Computed values

rutile-type iridium oxide (with +0.75% equibiaxial strain applied parallel to (001)) was studied in PBEsol, where its lattice parameter a equals 4.518 Å and its c equals 3.149 Å. Measurements on unstrained IrO2 (P42/mnm) find a = 4.517, c = 3.159 Å (powder, from Ir-Ir distances fitted to Ir L3-edge EXAFS).
Within PET-OMat-S (machine-learned potential), PdNiAlBi (Pmn2_1, orthorhombic) is found to have a cell volume per atom of 17 Å^3/atom.
A (001) film of TiMo (about 10 Å thick ({211} on the underlying cubic axes), with Hf for the outermost Ti) was studied in PBE, where its work function φ equals 3.3 eV.
The neutral K vacancy (VK) in KTO (Pm-3m, cubic) (vs. pure elements, 40 atoms/cell) was studied in r2SCAN, where its E_form equals 4.9 eV.
Within r2SCAN+rVV10, tricobalt boride (Pnma, orthorhombic) is found to have a net magnetic moment μ of 1.0 μB per atom. Experimentally, it has a net moment of 0.825 μB/atom (at a low temperature, on a bulk sample).
Within WC, the (110) surface of HfMoN2O2 (C2/m, monoclinic) (d_slab = 11.2 Å) (remark: doubtful: it includes the strain energy of another functional's geometry) is found to have a surface energy γ of 0.6 J/m^2.
Within r2SCAN+D3(BJ), the (11-20) surface of ilmenite-type magnesium metastannate (R-3, rhombohedral) (d_slab = 5.2 Å) is found to have an EA of 4.5 eV.
Within PBE, the neutral B interstitial (B_{i}) in C54 titanium disilicide (Fddd, orthorhombic) (36-atom simulation cell) is found to have a N(E) within ~0.4 eV of E_F of 0.308 states/eV per atom.
Within HSE06@PBE, the neutral O vacancy (VO) (site 3 of 3) in aluminum oxide (R3m, rhombohedral) (35-atom simulation cell) is found to have a calculated width of the largest electronic gap close to E_F of 4.490 eV and a calculated gap between the highest occupied and lowest unoccupied levels of 4.490 eV. Measurements on undoped Al2O3 (phase not stated) find a band gap of 8.8 eV.
N replacing C (NC) (site 1 of 4) in ZrTa7C8 (P2/m, monoclinic) (6.25% N doping) was studied in PBEsol, where its N(E) within ~0.4 eV of E_F equals 0.296 states/eV per atom.
Within PBE+D3(BJ), a 2D sheet of GeSSe (P3m1, trigonal) (2L) (remark: doubtful) is found to have a work function φ of 6.0 eV.
The (100) surface of ε-Cu3Sn (Pmmn, orthorhombic) (d_slab = 6.4 Å) was studied in LDA, where its work function φ equals 4.7 eV.
Within PBE+D3(BJ), GeCr2SiTe6 (R3, rhombohedral) is found to have a largest local magnetic moment (spin contribution) of 3.017 μB.
Within PBE, Li4Cl3Br (C2/m) is found to have an electron band mass of 0.44 m0.
Within PBEsol, the (010) surface of CoNiCu (Imm2) (5.3 Å film) is found to have a net magnetic moment μ of 0.8 μB per atom.
Within r2SCAN+D3(BJ), Pb replacing Bi (PbBi) in demicheleite-(Br) (bismuth sulfobromide) (substituted fraction x = 1/8) is found to have a lattice parameter a of 8.296 Å, a cell length b of 4.074 Å, a c of 9.712 Å, a ⟨d⟩ from the doped site to its 5 NNs of 2.887 Å and a relative change in volume per atom of -0.382 %.